Calculations on Cu2AuAg (#25) (-0.5% biaxial strain in the (001) plane) with PBEsol yield a density of states N(E) averaged over approximately EF ± 0.2 eV of 0.279 states/eV per atom, a strain energy per atom of 0.543 meV per atom and a direction-averaged in-plane stress σip (positive for tension) of -1.079 GPa.

With PBE, we obtain for orthorhombic PtSi (#62) (-2.4% biaxial strain in the (001) plane) a maximum first-shell Si–neighbour separation r_max of 2.816 Å and a lattice strain perpendicular to the (001) planes of 2.396 %.

With PET-OMAD-S (machine-learned potential), we obtain for La2CdGa (Amm2) (remark: doubtful: it relaxed to a cell whose proportions differ from the given one's by over 8%) a min. optical phonon freq. at Γ (imag. as negative) of 44.74 1/cm.

Calculations on a sheet of WTe2 (+3% uniaxial strain along a shortest lattice vector) with PBEsol yield a mean nearest-neighbour distance of 2.707 Å, an out-of-plane distance between the outermost atoms of 3.591 Å, a shortest bond length from W to its first coordination sphere of 2.707 Å, a maximum first-shell W–neighbour separation r_max of 2.727 Å and an in-plane strain perpendicular to the loading direction of -0.524 %.

With MS2, we obtain for Ge4S2SeTe (#6) a mh* (harmonic average over directions) of 0.616 m_e.

With PET-MAD-S 1.6 (machine-learned potential), we obtain for Ti3PtS8 (#166) a C44 of 20.64 GPa, a Poisson's ratio (Voigt–Reuss–Hill average) of 0.254, an aggregate compressional wave velocity VP of 4.627 km/s, a transverse sound velocity vt of the polycrystalline aggregate of 2.658 km/s and a Debye temperature from elastic constants of 325.5 K.

Calculations on KSr2AsBr2 (#187) (on the lattice of KSr2AsI2) with WC yield a theoretical band gap of 0.48 eV.

With LDA, we obtain for Ba2CdGe2O7 (P-421m) (on the lattice of Ba2ZnGe2O7) a CBM effective mass of 0.38 m_e.

With r2SCAN+SOC, we obtain for PtGeSeTe (#123) a heat of formation of -0.06 eV atom⁻¹.

Calculations on Cs2AgSbCl6 double perovskite (+2% biaxial strain in the (110) plane) with PBEsol+D3(BJ) yield a CBM effective mass of 0.35 m_e.

With MACE-MPA-0+D3(BJ) (machine-learned potential), we obtain for Mo2S3Te (#44) (remark: without LO-TO splitting) a highest optical phonon frequency at Γ of 465 1/cm.

When PbS0.5Se0.5 (alloy, Fm-3m) is measured, the band gap is 0.33 eV (300 K). With r2SCANh, we obtain for Pb2SSe (#12) a theoretical band gap of 1.09 eV.

With PBEsol, we obtain for LiCu4PAs2 (#123) (at 8 GPa) a volume strain εV of -14.65 %.

Calculations on InGa2PAs2 (P3m1) (+2% uniaxial strain along [11-20]) with LDA yield a strain energy per atom of 2.686 meV per atom and a uniaxial normal stress (compression negative) of 1.862 GPa.

With vdW-DF-cx, we obtain for Cu2CN2 (#139) a theoretical band gap of 0.34 eV.

Calculations on SnFeGe (#46) (spins ferromagnetic) with PBEsol yield a magnetization M of 0.44 Bohr magnetons per atom.

With SCAN, we obtain for TaTiO4 (Pmmm) (remark: doubtful: it includes the strain energy of another functional's geometry) a heat of formation of -3.11 eV atom⁻¹.

With PET-OMAD-S (machine-learned potential), we obtain for nitratine (NaNO3) (R-3c) (+1.5% biaxial strain in the (11-20) plane, other dimensions held) a strain energy per atom of 0.988 meV per atom and a direction-averaged in-plane stress σip (positive for tension) of 0.799 GPa.

Calculations on Zr5Fe2B2C5 (#65) with PBE yield a heat of formation of -0.43 eV atom⁻¹.

Calculations on Zr5CuSn3 (P63/mcm) with SevenNet-l3i5 (machine-learned potential) yield a cell volume per atom of 21.4 Å3/atom.

With PBE+D3(BJ), we obtain for Se5Te (C2) (+3% biaxial strain in the (010) plane) a maximum first-shell Te–neighbour separation r_max of 2.686 Å and a lattice strain perpendicular to the (010) planes of -2.597 %.

Calculations on wurtzite-derived ZnSiN2 (-2% uniaxial strain along [001]) with LDA yield a mh* (harmonic average over directions) of 1.095 m_e, a strain energy per atom of 5.527 meV per atom and a uniaxial normal stress (compression negative) of -8.318 GPa.

With PBE, we obtain for MgCNi3 (Pm-3m) (at 3 GPa) a cell volume per atom of 11.0 Å3/atom.

Calculations on IrCu3 (#166) with SevenNet-0 (machine-learned potential) (remark: without LO-TO splitting) yield a highest optical phonon frequency at Γ of 203 1/cm.